Simulation summary

| Formula | Symmetry | Case | Theory | Result | expt. |
|---|---|---|---|---|---|
| rocksalt cobalt monohydride | - | - | r²SCAN+DMFT at 600 K with a fixed double counting | daylight transmittance of a metal's 10 nm film by DMFT 42 %; paramagnet's gap in DMFT's optics 0.0 eV; weight of the conductivity under 0.5 eV by DMFT, as a share of the bands' 54 %; absorption coefficient at 5000 nm by DMFT 35.9 per μm; reflectance at 5000 nm by DMFT 89 %; solar absorptance of a flat surface by DMFT 40.6 % | - |
| In₄Se₃ (tetraindium triselenide) | Pnnm, No. 58 | - | derived from AMSET without the carriers' screening of phonons (r²SCAN's bands fitted to HSE06's, with spin-orbit coupling), and from the phonons' Boltzmann equation (r²SCAN+rVV10) | peak figure of merit with holes at 600 K for the lattice scaled from 300 K 0.43 | - |
| BiInO3 | Pna21 | - | derived from AMSET without the carriers' screening of phonons (r²SCAN's bands fitted to HSE06's, with spin-orbit coupling), and from the phonons' Boltzmann equation (r²SCAN) | peak figure of merit with electrons at 900 K for the lattice scaled from 300 K 0.154 | - |
| Au6 Ca2 Si1 | Fm3̄m, No. 225 | - | r2SCAN | net magnetic moment 0.00 μB/atom | - |
| Ge1 Mg2 N4 Sn1 | I4̄2m, No. 121 | - | HSE06 | calculated least direct gap 2.56 eV | - |
| Bi1 Ga2 S4 | P4/nnc, No. 126 | - | HSEsol | volume 24.0 Å³/atom | - |
| Nb1 Te3 | Cmcm, No. 63 | - | the Boltzmann equation for a metal (on r²SCAN's electron-phonon coupling, with PBEsol's spin-orbit correction) | mean free path of electrons at 300 K in r2SCAN, with any correction for spin-orbit coupling 4.4 nm; phonon-limited resistivity at 300 K in r2SCAN, with any correction for spin-orbit coupling 67.05 μΩ cm; resistivity at 300 K of a square wire 8 nm wide in r2SCAN, with any correction for spin-orbit coupling 38.3 μΩ cm; Drude lifetime of the electrons at 300 K in r2SCAN, with any correction for spin-orbit coupling 9.1 fs; ratio of the highest to the lowest resistivity by direction 13.74; phonon-limited resistivity at 300 K along the best direction 31.13 μΩ cm | - |
| Bi4 Cu3 La3 | I4̄3d, No. 220 | - | AMSET without the carriers' screening of phonons (r²SCAN's bands fitted to HSE06's, with spin-orbit coupling) | share of polar phonons in the pure crystal's scattering of electrons at 600 K 98 %; ratio of the best axis's peak power factor with electrons at 600 K by AMSET to the worst axis's at that doping 1.0; peak power factor with electrons at 600 K by AMSET along the best axis 42.0 μW/(cm K²); conductivity with 10¹⁹ electrons per cm³ at 600 K by AMSET 374 S/cm; mobility with 10¹⁹ electrons per cm³ at 600 K by AMSET 199 cm²/(V s) | - |
| ilmenite-type MgGeO3 | R-3 | no spin | r2SCAN | calculated band gap 4.79 eV | MgGeO3 (Pbca): optical gap 5.68 eV (polycrystal, 295 K, diffuse reflectance) |
| Mg2 O8 Sn3 | P6₃mc, No. 186 | - | Boltzmann equation in the hybrid HSE06 | share of the lattice thermal conductivity that is tunnelling between modes at 300 K by the Boltzmann equation in HSE06 3.53 %; ratio of the best direction's lattice thermal conductivity to the worst's at 300 K by the Boltzmann equation in HSE06 2.07; lattice thermal conductivity in its worst direction at 300 K by the Boltzmann equation in HSE06 6.61 W/(m K); mean width of the phonons, as a share of their frequency, at 300 K by the Boltzmann equation in HSE06 1.34 %; mean lattice thermal conductivity at 300 K by the Boltzmann equation in HSE06 11.31 W/(m K); mean lattice thermal conductivity in HSE06 at 300 K in grains of 20 nm 3.34 W/(m K) | - |
| Cu1 Ga1 S1 Se1 | I2₁2₁2₁, No. 24 | - | perturbation theory (r²SCAN) | electronic permittivity, as AMSET was given it 8.4 | - |
| CoAl2O4 | Fd-3m | - | r²SCAN+U | free path beyond which half of the heat is carried at 300 K by the Boltzmann equation in r2SCAN+U 89.8 nm; share of the heat-carrying phonons' scattering that is by four-phonon collisions at 300 K by the Boltzmann equation in r2SCAN+U 2.7 % | - |
| AlSe | P63/mmc | - | rev-vdW-DF2 | calculated band gap 1.11 eV | - |
| Mg1 O10 V4 | Amm2, No. 38 | - | r²SCAN+U | volume 13.5 Å³/atom | - |
| Au3 Cd2 K1 | Cmcm, No. 63 | (311) surface plane | r2SCAN | surface energy 0.57 J/m2 | - |
| O6 Rh2 W1 | P4₂/mnm, No. 136 | temperature: 300 | Boltzmann equation in the hybrid HSE06 | mean lattice thermal conductivity at 300 K by the Boltzmann equation in HSE06 20.42 W/(m K); lattice thermal conductivity in its worst direction at 300 K by the Boltzmann equation in HSE06 16.20 W/(m K); ratio of the best direction's lattice thermal conductivity to the worst's at 300 K by the Boltzmann equation in HSE06 1.39; mean width of the phonons, as a share of their frequency, at 300 K by the Boltzmann equation in HSE06 0.96 % | - |